Formula  Symmetry  Case  Functional  Remark  Result  measured
KIrS₂  P3̄m1, no. 164  -  HSE06  -  calculated E_gap 2.39 eV  -
Nb₄AlC₂As  P6̄m2, no. 187  -  PBEsol  -  calculated E_gap 0.00 eV  -
Ag2HfBr2Cl4  C2/m  -  HSE06+D3  -  maximum zone-centre phonon frequency ω_max of the modelled cell 306.9 1/cm; ΔE_mix vs. P3̄1m Ag₂HfCl₆ and P3̄1m Ag₂HfBr₆ -2.148 meV per atom  -
strontium peroxide  Cmcm, no. 63  under uniaxial strain of -2% in the [100] direction  GAM  -  average volume per atom 17.9 Å3/atom  unstrained SrO2 (I4/mmm): volume = 13.76 Å³/atom (diffraction)
Pd2Si  I4/mmm  -  vdW-DF2  -  softest optical mode frequency at q = 0 (negative if unstable) 58.56 1/cm  -
Fe₂PtPd  P4/mmm, no. 123  -  r2SCAN  -  softest optical mode frequency at q = 0 (negative if unstable) 107.8 1/cm  -
YZnNS  R3̄m, no. 166  -  HLE17  -  reciprocal of the direction-averaged inverse hole effective mass 1.567 m_0  -
SrCa3Au4As4  C2/m  -  PBEsol  -  E_form -0.89 eV atom⁻¹  -
6H-SiC  P63mc  -1% biaxial strain in the (10-10) plane  r2SCAN  without LO-TO splitting  highest Γ-point phonon frequency 977 1/cm  unstrained SiC (3-layer polytype, F-43m): highest zone-centre phonon = 795 cm⁻¹ (Raman)
V₂W  C2/m, no. 12  -  PBEsol  -  Debye temperature derived from elastic moduli 319.6 K  -
Na₂HgSnSeS₃  P1, no. 1  -  PBEsol  -  CBM effective mass 0.25 m_0  -
LiSr₂LaSe₄  P2/m, no. 10  -  r2SCAN+SOC  -  CBM effective mass 0.48 m_0  -
MgY₂HfO₆  R3̄, no. 148  -  PBEsol  -  softest optical mode frequency at q = 0 (negative if unstable) 124.0 1/cm; average ε∞ 4.234; static refractive index n(0) averaged over directions 2.058; birefringence Δn (ne − no) -0.225  -
SC16 gallium arsenide  -  under uniaxial strain of +3% in the [001] direction  GFN1-xTB (tight binding)  without LO-TO splitting  highest Γ-point phonon frequency 226 1/cm  unstrained GaAs (F-43m): highest zone-centre phonon = 268.2 cm⁻¹ (far-infrared ellipsometry)
Nb₄VGe  Amm2, no. 38  -  HSE06  -  average volume per atom 16.5 Å3/atom  -
Y₂PdAg  P4/mmm, no. 123  (110) in-plane biaxial strain of -2%  optB88-vdW  -  average volume per atom 22.3 Å3/atom  -
CaAuZn₂Si  I4mm, no. 107  -  HISS  -  calculated E_gap 0.00 eV  -
V₃WRu₂  P4/mmm, no. 123  -  PBEsol  -  softest optical mode frequency at q = 0 (negative if unstable) 111.5 1/cm; ρab (phonon-limited, 300 K) 55.12 μΩ-cm; phonon-limited resistivity along the c axis at 300 K 58.05 μΩ-cm; electron-phonon coupling strength λ 1.040; electronic mean free path ℓ at 300 K 3.445 nm  -
Zn6SeSTe4  I222  -  PET-OMAD-S (machine-learned potential)  without LO-TO splitting  highest Γ-point phonon frequency 269 1/cm  -
IrInO4  P21/c  -  SevenNet-l3i5 (machine-learned potential)  without LO-TO splitting  highest Γ-point phonon frequency 663 1/cm  -
vanadium monoxide  P4/nmm, no. 129  -  LDA  without LO-TO splitting  highest Γ-point phonon frequency 491 1/cm  -
yttrium oxytelluride  I4/mmm, no. 139  under uniaxial strain of -0.8% in the [100] direction  SCAN0  -  calculated E_gap 2.52 eV  -
ZnY₂GeO₆  R3̄, no. 148  -  MS1  -  average volume per atom 11.3 Å3/atom  -
Pb₇SnS₈  P4/mmm, no. 123  -  r2SCAN  -  average volume per atom 26.5 Å3/atom  -
Zr4Fe2Ni2Bi3Sb  C2  -  HSE06  -  calculated E_gap 0.86 eV  -
scheelite-type YVO4  I41/a  -  HSE06+BSE  -  electron–hole binding energy of the lowest direct excitonic state 1.257 eV; energy of the first bright exciton 3.478 eV; refractive index at 589 nm including excitonic effects 2.220  YVO4 (zircon type, I41/amd): refractive index = 1.98 (at 589 nm, synthetic)
AgNCO  R3̄, no. 148  under 4 GPa  PBEsol  -  softest optical mode frequency at q = 0 (negative if unstable) 18.91 1/cm; average ε∞ 4.309; static refractive index n(0) averaged over directions 2.076; birefringence Δn (ne − no) 0.451  -
Li₃RhO₄  Cmmm, no. 65  -  LAK  not the ground state  net spin moment 0.25 μB per atom  -
Sc2GeSb2Te7  P-3m1  +1% biaxial strain in the (0001) plane  SCAN+rVV10  -  calculated smallest direct gap 0.513 eV  -
GaAlAsSb  P3m1  -3.6% biaxial strain in the (0001) plane  HSE06  -  calculated E_gap 0.73 eV  -
AgHfPd₂  P4/mmm, no. 123  -  r2SCAN  -  product of resistivity and electron mean free path in the ab plane 13.32 10⁻¹⁶ Ω m²; product of resistivity and electron mean free path along the c direction 18.06 10⁻¹⁶ Ω m²  -
ordered BeSnP₁.₅As₀.₅  C2, no. 5  (001) in-plane biaxial strain of -1.2%  DD-r2SCANH  -  calculated smallest direct gap 1.709 eV  -